Calculated properties

- SnPtS$_{4}$ (No. 109): r²SCAN V/N 20.8 Å3/atom
- YZnSbO (No. 129): MACE-MPA-0 (machine-learned potential) V/N 20.2 Å3/atom
- SrNiSO$_{6}$ (No. 149), ε$_{biax}$ = +0.5% in the (0001) plane: r²SCAN V/N 11.5 Å3/atom
- YSc$_{2}$Al$_{2}$N$_{5}$ (No. 12), ε$_{biax}$ = +0.5% in the (001) plane: PET-OMat-S (machine-learned potential) V/N 11.1 Å3/atom
- TiNi6Bi (P4/mmm): GGA-PBEsol V/N 12.3 Å3/atom
- Sc2S3 (Fddd), at 1.5 GPa: GGA-PBEsol V/N 20.0 Å3/atom
- RuPtAl2 (P4/mmm): LAK V/N 13.9 Å3/atom
- YNiAl$_{4}$Si$_{2}$ (No. 166): HSE V/N 18.1 Å3/atom
- UCo4Sn (F-43m): optB88-vdW V/N 14.0 Å3/atom
- In$_{2}$Al$_{5}$P$_{3}$As$_{4}$ (No. 160), at p = 2 GPa: GFN1-xTB (tight binding) V/N 22.2 Å3/atom
- BaHg$_{2}$ (No. 74): r2SCAN+SOC V/N 31.1 Å3/atom
- FeCu$_{2}$ (No. 69), ε$_{biax}$ = +0.75% in the (001) plane: GGA-PBEsol (remark: not the ground state) V/N 11.3 Å3/atom
- NiPt$_{6}$In (No. 123), ε$_{biax}$ = +1% in the (100) plane: MACE-MPA-0 (machine-learned potential) V/N 15.7 Å3/atom
- Mo$_{2}$WRu$_{4}$Co (No. 12), at p = 5 GPa: PET-MAD-S 1.6 (machine-learned potential) V/N 13.7 Å3/atom
- SrSc2S4 (I422): PET-MAD-S 1.6 (machine-learned potential) V/N 26.0 Å3/atom [experiment: SrSc2S4 (Pnma): volume 21.44 Å³/atom (diffraction)]
- Sr$_{4}$CoNi$_{3}$Ga$_{8}$ (No. 8): r²SCAN V/N 20.0 Å3/atom
- C$_{14}$H$_{18}$Br$_{2}$At$_{2}$N$_{2}$ (No. 2): HSE V/N 15.3 Å3/atom
- CrWP$_{8}$ (No. 5): PET-OMat-S (machine-learned potential) V/N 15.7 Å3/atom
- Ge$_{3}$S$_{2}$Te$_{4}$ (No. 156): r2SCAN+D3(BJ) V/N 25.2 Å3/atom
- CO$_{2}$ (No. 15), at p = 1.5 GPa: rVV10 V/N 13.3 Å3/atom [experiment: CO2 (Pa-3) at ambient pressure: volume 14.82 Å³/atom (150 K, diffraction)]
- C16H8N2 (P-1): HSE06+D3 V/N 10.5 Å3/atom [experiment: volume 10.40 Å³/atom (293 K, diffraction)]
- LaMnSiN (No. 129), FM state: r²SCAN (remark: doubtful) V/N 15.9 Å3/atom
- AuIn$_{2}$AsS$_{2}$ (No. 119): optB88-vdW V/N 27.0 Å3/atom
- La$_{5}$InSe$_{4}$ (No. 87): r²SCAN V/N 30.0 Å3/atom